Calculated properties

Sc3AlN4 (space group Cmmm), -0.8% biaxial strain in the (001) plane
functional: DFT-PBE
calculated E<sub>g</sub> (direct): 0.194 eV

wurtzite AlAs (space group P6<sub>3</sub>mc, No. 186)
functional: DFT-PBEsol
calculated E<sub>g</sub> (direct): 1.717 eV
observed: AlAs (zincblende, F-43m): smallest direct gap 2.95 eV (300 K)

Se3 Te1 W2 (space group P3m1, No. 156), under an applied pressure of 4 GPa
functional: DFT (LDA)
calculated E<sub>g</sub> (direct): 1.254 eV

SiSSe (space group P1)
functional: DFT-PBE
calculated E<sub>g</sub> (direct): 2.699 eV

Sn2Ge2SSe3 (space group Pm)
functional: r2SCAN+rVV10
calculated E<sub>g</sub> (direct): 1.176 eV

2H-GaAs
functional: PBE0@PBE
calculated E<sub>g</sub> (direct): 1.897 eV
observed: GaAs (zincblende, F-43m): band gap 1.42 eV (298 K)

Al1 As1 Ga1 Sb1 (space group P3m1, No. 156)
functional: PBE+D3(BJ)
calculated E<sub>g</sub> (direct): 0.310 eV

tetragonal perovskite SrHfO<sub>3</sub>, -0.75% biaxial strain parallel to (001)
functional: GLLB-SC
calculated E<sub>g</sub> (direct): 7.307 eV
observed: SrHfO3 (Pnma): band gap 6.1 eV (film, spectroscopic ellipsometry)

Mg2Cd2P2BrCl (space group C2)
functional: PBEsol+D3(BJ)
calculated E<sub>g</sub> (direct): 1.884 eV

In1 N1
functional: hybrid DFT (HSE06)
calculated E<sub>g</sub> (direct): 0.829 eV
observed: band gap 0.7 eV (300 K, direct)

Ga1 In1 N2 (space group P3m1, No. 156), under an applied pressure of 6 GPa
functional: revTPSS
calculated E<sub>g</sub> (direct): 0.219 eV
observed: In0.5Ga0.5N (alloy, wurtzite, P63mc): band gap 1.75 eV (film, 295 K, optical absorption)

Be2C (space group Fm-3m), -2.25% uniaxial strain along [111]
functional: DFT (r2SCAN)
calculated E<sub>g</sub> (direct): 4.441 eV

Cl2 Mg1 (space group Pnnm, No. 58)
functional: DFT-PBEsol
calculated E<sub>g</sub> (direct): 4.797 eV
observed: Cl2 Mg1 (R-3m): band gap 9.2 eV

TeO3 (space group R-3c)
functional: PBE0@PBE
calculated E<sub>g</sub> (direct): 3.116 eV

cubic K<sub>3</sub>Bi
functional: B3LYP
calculated E<sub>g</sub> (direct): 1.184 eV

Ga1 In3 Se2 Te2 (space group Cm, No. 8), uniaxial [100] strain of -1.5%, laterally clamped
functional: PBE+D3(BJ)
calculated E<sub>g</sub> (direct): 0.168 eV